DFT results

Calculations on intermetallic Ti4RhPd in P4/mmm, #123 with PBEsol yield a bulk modulus of 165 GPa.
With GW (G0W0@r²SCAN), we obtain for CaGe3S4 in Pm, #6 a calculated smallest direct gap of 1.082 eV.
Calculations on intermetallic Ta5Mo in Cmmm, #65 with PBEsol (remark: without LO-TO splitting) yield a highest zone-center phonon frequency of 203 cm⁻¹.
With HSE06, we obtain for strontium gallium sulfide (SrGa2S4) in I422, #97 a mean electron effective mass of 0.42 electron masses.
Calculations on rubidium thallium indium chloride (RbTlIn2Cl4) in P2/m, #10 ((010) biaxial strain, ε = +1.2%) with PBEsol yield an energy relative to the unstrained cell of 0.806 meV/atom and a mean in-plane stress, positive in tension of 0.331 GPa.
Calculations on YPt4Ag in F-43m with WC yield a calculated band gap of 0.00 eV.
With SevenNet-0 (machine-learned potential), we obtain for InSn3C3N in Pm, #6 an elastic Debye temperature of 405.3 K.
Calculations on zinc zirconium fluoride (ZnZrF6) in R-3, #148 with r2SCAN yield a mean electronic relative permittivity of 2.118, a long-wavelength refractive index (mean over directions) of 1.455 and a birefringence (extraordinary less ordinary index) of 0.000.
Calculations on B3N2P in I-4m2 with rev-vdW-DF2 yield a mean electron effective mass of 0.43 electron masses.
Calculations on intermetallic Mo2IrNi in P4/mmm, #123 with r2SCAN yield a bulk modulus of 292 GPa.
With PBEsol, we obtain for Hf2Au2CuZnAl2 in P-4m2, #115 a density of states within about 0.2 eV of the Fermi level of 0.344 states/eV per atom, a shear modulus (Hill average) of 31.20 GPa, a Young's modulus (Hill average) of 87.32 GPa, an elastic constant C11 of 192.0 GPa, an elastic constant C12 of 109.9 GPa and an elastic constant C13 of 130.8 GPa.
Calculations on Ga4AlP4As in Imm2 with HSE06 yield a calculated band gap of 2.15 eV.
Calculations on Mg2GaPN4 in Pmn21, #31 with r²SCAN+D3(BJ) yield a calculated band gap of 3.22 eV.
With r2SCAN, we obtain for TaAu5 in C2/m (+1.5% biaxial strain in the (001) plane) a longest distance from Ta to its first shell of neighbours of 3.023 Å and a strain normal to the (001) plane of -2.175 %.
Calculations on copper silicide (CuSi2) in Fm-3m, #225 with r2SCAN (remark: without LO-TO splitting) yield a highest zone-center phonon frequency of 237 cm⁻¹.
With PBEsol, we obtain for Rb2HfCl6 in P-3m1 (on the lattice of Rb2TiCl6) (remark: without LO-TO splitting) a highest zone-center phonon frequency of 337 cm⁻¹.
With SCAN+rVV10, we obtain for intermetallic Ti4PtLi in P4/mmm, #123 (-2.4% biaxial strain parallel to (110), zero out-of-plane strain) a density of states within about 0.2 eV of the Fermi level of 0.532 states/eV per atom.
Calculations on ordered InP0.75Sb0.25 in Amm2, #38 ((100) biaxial strain, ε = +0.75%) with PBEsol yield a volume of 27.8 Å³ per atom.
With HSE06+D3, we obtain for SeTe2 in P1, #1 (+1% biaxial strain parallel to (001), zero out-of-plane strain) a mean distance to the nearest neighbour of 2.616 Å, a shortest distance from Se to its first shell of neighbours of 2.580 Å and a longest distance from Se to its first shell of neighbours of 2.598 Å.
With MS2, we obtain for Sn4Ge3PbSi2 in R3m, #160 a density of states within about 0.4 eV of the Fermi level of 0.112 states/eV per atom.
Calculations on hafnium zirconium oxide (Hf5ZrO6) in P-6, #174 with PBEsol yield a formation energy of -2.69 eV per atom.
With PBEsol, we obtain for yttrium oxide (YO2) in P-1, #2 a density of states within about 0.2 eV of the Fermi level of 0.467 states/eV per atom.
Calculations on Sr2Fe2OSe2F2 in I4/mmm (at 12 GPa) with MACE-MPA-0 (machine-learned potential) yield a volume of 16.1 Å³ per atom.
Calculations on barium calcium lead selenide (Ba2CaPbSe4) in P2/m, #10 with r2SCAN yield a density of 5.412 g/cm³, a mean distance to the nearest neighbour of 3.122 Å, a lattice constant a of 7.759 Å, a lattice constant b of 4.496 Å, a lattice constant c of 7.814 Å and a β of the conventional cell of 109.4 °.
With r2SCAN, we obtain for SrMgAl4 in P6/mmm (+2% uniaxial strain along [11-20]) (remark: doubtful: the k-mesh, or the interpolation on it, may be too coarse) a density of 2.695 g/cm³, a mean distance to the nearest neighbour of 2.840 Å, a shortest distance from Sr to its first shell of neighbours of 3.425 Å and a mean transverse strain of -0.699 %.
With SCAN, we obtain for intermetallic Nb2TiMo in F-43m, #216 a volume of 16.9 Å³ per atom.
Experiment gives CuGaC4N4 (P-43m) a = 5.729 Å (X-ray powder diffraction). Calculations on CuGaC4N4 in P-43m, #215 with r2SCAN yield a density of 2.009 g/cm³, a mean distance to the nearest neighbour of 1.311 Å, a lattice constant a of 5.811 Å and a mean distance from the Ga site to its 4 nearest neighbours of 1.952 Å.
Calculations on LiBeZrAu in F-43m with WC yield a mean electron effective mass of 0.76 electron masses.
Calculations on calcium aluminum bismuth oxide (Ca2AlBiO6) in R3, #146 with MS-PBEl yield a mean electron effective mass of 0.59 electron masses.
Calculations on Hg5S3SeTe in R3m, #160 with Stillinger-Weber (force field) yield a volume of 27.2 Å³ per atom.
Calculations on intermetallic Cu2Ag3 in C2/m, #12 with PBEsol yield a density of states within about 0.2 eV of the Fermi level of 0.283 states/eV per atom, a shear modulus (Hill average) of 27.72 GPa, a Young's modulus (Hill average) of 77.78 GPa, a Poisson's ratio (Hill average) of 0.403, a longitudinal speed of sound in a polycrystal of 4.079 km/s and a transverse speed of sound in a polycrystal of 1.646 km/s.
With r2SCAN, we obtain for intermetallic Pd2Sn3 in P-3m1, #164 a density of 8.779 g/cm³, a mean distance to the nearest neighbour of 2.783 Å, a lattice constant a of 4.506 Å, a lattice constant c of 6.120 Å and a mean distance from the Sn site to its first shell of neighbours of 3.049 Å.